DFT results

formula  space group  case  functional  remark  result  observed
F_i at the fcc Cu asymmetric Σ75 (3 -4 0)/(2 -11 10) GB (52.2° misorientation)  -  MLIP stability rank 21/62 (rank 1 most stable), solute coverage 1.04 atoms/nm²  r2SCAN  not checked against measurements; the solute changed the boundary's structure; may depend on the cell's size  energy change on moving the solute from its most stable site in bulk Cu to this site (negative if bound) -0.69 eV  -
gaseous Zn(NHtBu)2⁻  -  doublet, anion of: bis(tert-butylamido)zinc  ωB97X-D3(BJ)  the ion is at best metastable  shortest central atom–ligand distance d(Zn–N) 1.940 Å; longest Zn–N distance from the central atom to a ligand 1.947 Å; N–Zn–N angle 122 degrees  -
SiO2 (amorphous)  -  one H2O molecule, at the bottleneck in one periodic cell, closest contact 2.01 Å between O of the gas and Si of the glass, opening centred 1.96 Å from the nearest atom of the undisturbed structure  r2SCAN+rVV10  this method missed its lab check on average over such films; a learned potential made the glass; what the saddle joins is unconfirmed; the barrier is only a lower bound for its path  percolation barrier for permeation through the glass, measured from the free gas 0.14 eV; Ea for diffusion (highest transition state on the easiest route through the glass vs. the most stable site) 0.63 eV; ZPVE contribution to the permeation energy barrier 0.13 eV  -
the reaction SiH2N(C(CH3)(NCH3))(CH3)* → Me-amd* + SiH2* on Si-terminated NiSi2(111)  -  Me-amd: N,N'-dimethylacetamidinate  harmonic transition-state theory on optB88-vdW//rev-vdW-DF2  the same calculation in rev-vdW-DF2 missed its lab check on barriers  200 °C forward rate constant, log10(k/s⁻¹) 5.6; 300 °C forward rate constant, log10(k/s⁻¹) 6.9; 400 °C forward rate constant, log10(k/s⁻¹) 7.8; log₁₀(k_−1/s⁻¹), reverse step, per site with θ = 1 for each reacting adsorbate, T = 300 °C 7.9  -
Heusler ScPd2Sn  Fm-3m  -  r2SCAN  -  a 6.540 Å  a = 6.502 Å (polycrystal, powder X-ray diffraction)
beta-silicon nitride  P63/m, hexagonal  Si-site B (BSi), charge state -1, free-carrier scattering neglected, directionally averaged  HSE06 (partly with r2SCAN force constants) + T-matrix and Boltzmann transport  the same calculation in r2SCAN missed its lab check on dopants that give free carriers; the defect's scattering is probably a little low; this method makes the pure crystal's conductivity far too high  κL at 300 K with 1 × 10¹⁷ defects/cm³ 204 W m-1 K-1; κL at 300 K with 1 × 10¹⁸ defects/cm³ 204 W m-1 K-1; phononic thermal conductivity at 300 K with 1 × 10¹⁹ defects per cubic centimetre 199 W m-1 K-1; phonon thermal conductivity at 300 K and a defect density of 1 × 10²⁰ cm⁻³ 169 W m-1 K-1; phononic thermal conductivity at 300 K with 1 × 10²¹ defects per cubic centimetre 95.2 W m-1 K-1  -
potassium hexaboride  Pm-3m, cubic  crystal structure from r2SCAN  PBEsol  -  ρ₀ × λ, isotropic constant electron mean free path 17.1 ×10⁻¹⁶ Ω m²  -
o-hafnium oxide  Pca21, orthorhombic  complex formed by O-site N and an O vacancy (NO–VO), lowest formation energy configuration for each q  r2SCAN  not checked against measurements  ε(0/1+) − Ev 3.24 eV; pressure coefficient of the (+1/0) transition level relative to the valence band maximum -5 meV/GPa; pressure coefficient of the (+1/0) transition level relative to the conduction band, as depth below the CBM 16 meV/GPa  -
oxygen-vacancy–hydrogen complex near the interface of an amorphous Al2O3 film on amorphous In3GaZn2O8  -  0.6 Å deep in a-In3GaZn2O8, measured from interface 2  r2SCAN  one site in one model; shallow levels aren't counted; the passivant doesn't stay bonded at the defect  stable charge state q at EF = EV (amorphous In3GaZn2O8) 3 e; q at EF = E_CBM of amorphous In3GaZn2O8 1 e  -
surface dissociation step H2(ad) → 2 H(ad) on nickel(111)  -  -  rev-vdW-DF2  it probably has a faster way to split  transition-state H–H bond length for the bond being broken 1.13 Å; rigid-slab imaginary frequency at the first-order saddle point, given as a positive number 769 cm^-1; Q_ads^TS (Bader, net) -0.10 e; zero-point energy correction to the forward activation energy -0.10 eV  -
perovskite CaTiO3 with 1 Ti vacancy and 2 O vacancies in 8 formula units  -  lowest arrangement found, stress-free  r2SCAN+rVV10  not checked against measurements  energy relative to 0.875 perovskite CaTiO3 + 0.125 rock-salt CaO 452.2 meV per formula unit  -
the reactant complex of the gas-phase reaction HfCpCl3 + cyclo[OSiH2OSiH2] → Hf(OSiH2OSiH2(cyclo[CHCHCHCHCH]))Cl3  -  singlet; second reactant: a molecular model of a siloxane ring of two Si; surface modeled: silica  PW6B95-D3(BJ)//ωB97X-D3(BJ)  not checked against measurements  H − H(separated reactants) at 298 K -76.4 kJ/mol  -
a-InGaZnO4  -  In atom (bonded to 5 O; 2.73 Å from the defect) at an O vacancy holding one H (charge -1; as H on metal; the missing O was bonded to 1 In and 3 Zn; nearest metals In at 1.4 Å, Zn at 2.2 Å, Zn at 2.4 Å, Zn at 3.0 Å and In at 3.2 Å)  r2SCAN  such values missed their lab check, which had only other elements; a learned potential made the glass; metals trap two of the electrons, and in HSE06 such forms are almost never as stable as charge +1; includes a lasting rearrangement of the glass  ¹¹⁵In quadrupolar coupling constant C_Q 273 MHz; EFG asymmetry parameter η 0.72  -
aluminum nitride  -  complex formed by Al-site B and a N vacancy (BAl–VN), lowest formation energy configuration for each q  HSE06  a charge isn't stable at this strain; not checked against measurements  change in defect formation energy at +2% biaxial strain in the (001) plane for charge state 0 211 meV  -
polar orthorhombic (space group No. 29) ZrO2 co-substituted with Al (3.12% of cation sites) and Ga (3.12% of cation sites) plus compensating O-site vacancies (1.56% of O sites)  -  mechanically free, single Zr30AlGaO63 SQS, monodomain, long axis as 1, polarization as 3, sign of P taken from the fluorite reference  PBEsol  not checked against measurements  piezoelectric charge coefficient (d31) -4.5 pm/V; piezoelectric charge coefficient (d32) -3.9 pm/V; piezoelectric charge coefficient (d15) -8.2 pm/V; piezoelectric charge coefficient (d24) 21.0 pm/V  -
initially bare Si(100), with buckled dimers (p(2×2)), after adsorbing 1.7 HF per nm²  -  1.18 nm² cell  r2SCAN+rVV10  from a provisional projection  average H–Si ICOHP of added H bonded to 1 Si -6.11 eV; average covalent bond order ICOBI between H and Si for newly added H bonded to 1 Si 0.94  -